Formula & Symmetry & System & Theory & Remark & Computed band gap [eV] & experiment \\
\hline
rhombohedral LiLuC$_{2}$O$_{6}$ & R$\bar{3}$ & uniaxial [0001] strain of +0.8% & CAM-B3LYP & - & 9.90 & - \\
tetragonal PbPO$_{2}$Br & I4mm & - & DFT-PBEsol & - & 0.72 & - \\
cubic Ba2ScRuO6 & Fm-3m, no. 225 & - & DFT (r2SCAN) & not the ground state & 0.65 & - \\
triclinic InZnAgSeS2 & P1 & - & r2SCANh & - & 1.29 & - \\
chalcopyrite MgSiP$_{2}$ & - & uniaxial [100] strain of +2% & M06-SX & - & 1.91 & unstrained MgSiP2 (chalcopyrite, I-42d): band gap 2.34 eV (UV-vis-NIR transmittance) \\
orthorhombic LiRhF$_{4}$ & Cmmm & uniaxial [010] strain of +1.2% & Hartree-Fock+SOC & - & 15.77 & - \\
orthorhombic Y$_{2}$Pt$_{2}$Au & Immm & - & optB88-vdW & - & 0.00 & - \\
tetragonal Al$_{4}$PAs$_{2}$Sb & P$\bar{4}$m2 & in the Ga$_{4}$PAs$_{2}$Sb lattice & HISS & - & 1.88 & - \\
RbLiZnF6 & P312 & +0.75% uniaxial strain along [0001] & BEEF-vdW & - & 0.00 & - \\
GaB2 & P6/mmm & - & hybrid DFT (HSE06) & - & 0.00 & - \\
monoclinic Tl$_{2}$HSBr & P2$_{1}$/m & uniaxial ε_[100] = +2%, ε$_{⊥}$ = 0 & hybrid DFT (HSE06) & - & 2.46 & - \\
rhombohedral CsNbCl$_{6}$ & R$\bar{3}$ & pressurized to 4 GPa & hybrid DFT (HSE06) & - & 3.30 & - \\
hexagonal La2O3 & P-3m1 & - & hybrid DFT (HSE06) & - & 5.32 & band gap 5.5 eV (optical edge) \\
tetragonal MgLaZn$_{2}$In & I$\bar{4}$m2 & - & TM & doubtful: the cell isn't fully relaxed & 0.00 & - \\
tetragonal BeZnSn$_{2}$N$_{4}$ & I$\bar{4}$ & in the BeZnGe$_{2}$N$_{4}$ lattice & M06-SX & - & 2.73 & - \\
trigonal SrCa$_{2}$As$_{2}$ & P$\bar{3}$m1 & - & DD-RSH-CAM & - & 2.37 & - \\
tetragonal In$_{2}$PAs & I$\bar{4}$2d & - & rSCAN & - & 0.51 & - \\
In2TaNbO8 & P2 & +0.75% biaxial strain in the (010) plane & vdW-DF2 & - & 3.26 & - \\
V5Si & Cmmm & at 3 GPa & DFT (r2SCAN) & - & 0.00 & - \\
h-BN & P63/mmc & +3% shear strain between [1-100] and [0001] & r2SCAN+rVV10 & - & 4.70 & unstrained BN (hexagonal, P63/mmc): band gap 6.4 eV (approximate) \\
CdSiBr6 & R-3 & - & GW (G0W0@r2SCAN) & - & 2.85 & - \\
Li2RbPS4 & I-42m & - & hybrid DFT (HSE06) & - & 3.61 & - \\
orthorhombic InGa$_{3}$P$_{4}$ & Amm2 & - & MS-B86bl & - & 1.41 & - \\
triclinic HfZr$_{3}$O$_{8}$ & P1 & - & hybrid DFT (HSE06) & - & 5.55 & - \\